{"formula": "N9 Ta16 V2", "sg": "C2/m", "case": "intermediate pair", "xc": "HSE06", "remark": "doubtful: it includes the strain energy of another functional's geometry", "pair interaction energy E_int (negative values indicate attraction) [eV]": -0.006}
{"formula": "Al8 Co1 Ni1 Rh6", "sg": "I4/mmm", "xc": "PBEsol", "remark": "doubtful", "n at 589 nm": 2.821}
{"formula": "Hf4TaC3N2", "sg": "Cm", "xc": "r²SCAN", "density of electronic states g(E) within roughly 0.4 eV on either side of the Fermi level [states/eV per atom]": 0.234}
{"formula": "γ-molybdenum monocarbide", "sg": "P-6m2", "case": "Pb substituting for Mo, 1 out of 18", "xc": "PBEsol", "density of electronic states g(E) within roughly 0.4 eV on either side of the Fermi level [states/eV per atom]": 0.276}
{"formula": "Ba1 Ca1 Zn1", "sg": "C2/m", "case": "(010) face, 8.9-Å-thick slab", "xc": "HSE06", "remark": "doubtful: it includes the strain energy of another functional's geometry", "surface energy σ [J/m^2]": 0.41}
{"formula": "As2 La4 Sb1 Te1", "sg": "P2/m", "case": "neutral Sb-site vacancy, relative to the pure elements, supercell of 32 atoms", "xc": "PBEsol", "defect formation enthalpy ΔHf [eV]": 3.15}
{"formula": "Ba1 F6 V2", "sg": "P-31m", "case": "neutral F-site vacancy, 27-atom supercell", "xc": "r²SCAN", "remark": "not the ground state", "average displacement of first-nearest-neighbor atoms away from the defect site [Å]": -0.105, "greatest distance moved by any host atom [Å]": 0.130}
{"formula": "Au2 La1 Zn2", "sg": "I4/mmm", "xc": "HSE06", "remark": "doubtful: it includes the strain energy of another functional's geometry", "formation energy from the elements [eV atom⁻¹]": -0.59}
{"formula": "Ge1 Ni2 Y1", "case": "slab cut parallel to the (10-10) plane, ~10 Å thick, indexed on the ordered crystal's axes, outermost Ni replaced by Co", "xc": "PBEsol", "net magnetization [μB/atom]": 0.17}
{"formula": "barium iron tantalate (Ba2FeTaO6)", "sg": "P4/mmm", "case": "neutral O-site vacancy (next to 2 Fe), relative to the pure elements, supercell of 30 atoms", "xc": "PBEsol", "remark": "not the ground state", "defect formation enthalpy ΔHf [eV]": 3.63}
{"formula": "Ta5 W4", "sg": "I4/mmm", "xc": "EAM (force field)", "Hill shear modulus [GPa]": 98.07, "VRH-averaged elastic modulus E [GPa]": 258.4, "second-order elastic constant C11 [GPa]": 338.8, "second-order elastic constant C12 [GPa]": 186.1, "second-order elastic constant C13 [GPa]": 183.5, "second-order elastic constant C33 [GPa]": 336.4}
{"formula": "Al6BP7", "sg": "R3m", "case": "As substituting for P (site 4 of 7), 1 in 21", "xc": "SevenNet-0+D3(BJ) (machine-learned potential)", "ΔE_sub [eV]": 0.44}
{"formula": "Sn4S6SeTe", "sg": "R3m", "xc": "LDA", "remark": "doubtful: it includes the strain energy of another functional's geometry", "formation energy from the elements [eV atom⁻¹]": -0.50}
{"formula": "Al6 As1 P5", "sg": "C2", "xc": "PBEsol", "formation energy from the elements [eV atom⁻¹]": -0.55}
{"formula": "ordered ScSe0.5S0.5", "sg": "P6_3/mmc", "case": "(11-20) face, 7.3-Å-thick slab", "xc": "PBEsol", "density of electronic states g(E) within roughly 0.4 eV on either side of the Fermi level [states/eV per atom]": 0.706}
{"formula": "AgCd2AlO4", "sg": "I-42m", "case": "Zn substituting for Cd, 1 in 8", "xc": "PBEsol", "ΔE_sub [eV]": -0.82}
{"formula": "Cd5S4Se", "sg": "I-4", "case": "(100) surface, 18.6 Å film", "xc": "PBEsol", "EA [eV]": 5.12}
{"formula": "BiPS", "sg": "Pnma", "xc": "BEEF-vdW", "calculated energy gap [eV]": 0.00}
{"formula": "Cu5 Mo1", "sg": "R-3c", "xc": "PBEsol", "density of electronic states g(E) within roughly 0.4 eV on either side of the Fermi level [states/eV per atom]": 0.783}
{"formula": "Pt1 Rh3", "sg": "Pm-3m", "xc": "r²SCAN", "density of electronic states g(E) within roughly 0.4 eV on either side of the Fermi level [states/eV per atom]": 1.456}
{"formula": "C2 Ga1 Sn1 Zr4", "sg": "P-6m2", "xc": "PBEsol", "formation energy from the elements [eV atom⁻¹]": -0.86}
{"formula": "Ba1 Mg1 S4 Si1", "sg": "P2_1/m", "case": "neutral Mg-site vacancy, 28-atom supercell", "xc": "DD-r²SCANH", "calculated largest Eg near the Fermi energy [eV]": 4.099, "calculated ε(lowest unoccupied) − ε(highest occupied) [eV]": 4.099}
{"formula": "calcium dihydride (CaH2)", "sg": "Fm-3m", "xc": "LDA", "cell volume per atom [Å3/atom]": 12.4, "lab value": "CaH2 (Pnma): volume 12.23 Å³/atom (293 K, diffraction)"}
{"formula": "In2 S1 Sc2", "sg": "R-3m", "case": "(11-20) face, 5.2-Å-thick slab", "xc": "r²SCAN+SOC", "surface energy σ [J/m^2]": 0.93}